Simulation summary

N<sub>3</sub>NbTa<sub>2</sub> [P-62m, No. 189], under biaxial strain of -0.5% in the (0001) plane by AM05 → density of states within about 0.4 eV of the Fermi level 0.078 states/eV per atom
NaMgF3 [Pnma], +3% uniaxial strain along [100] by GGA-PBEsol → lattice constant a 5.659 Å, lattice constant b 7.612 Å, lattice constant c 5.294 Å, density 3.037 g/cm³, mean distance to the nearest neighbour 2.046 Å, shortest distance from Na to its first shell of neighbours 2.283 Å [experiment: NaMgF3 (Pnma): a = 5.483, b = 7.647, c = 5.342 Å (175 K, diffraction, on the paper's own axes); unstrained NaMgF3 (neighborite, perovskite type, Pcmn, Pnma): density = 3.058 g/cm³ (X-ray density)]